1. CaO (space group Pm-3m): DFT (r2SCAN) mean atomic volume 12.2 A^3/atom [measured: CaO (Fm-3m): volume 13.95 Å³/atom (298 K, diffraction)]